Calculated properties

1. SrGaSn in P6₃/mmc, hexagonal: r2SCAN V/N 28.4 Å³ per atom [experimental value: volume = 27.91 Å³/atom (diffraction)]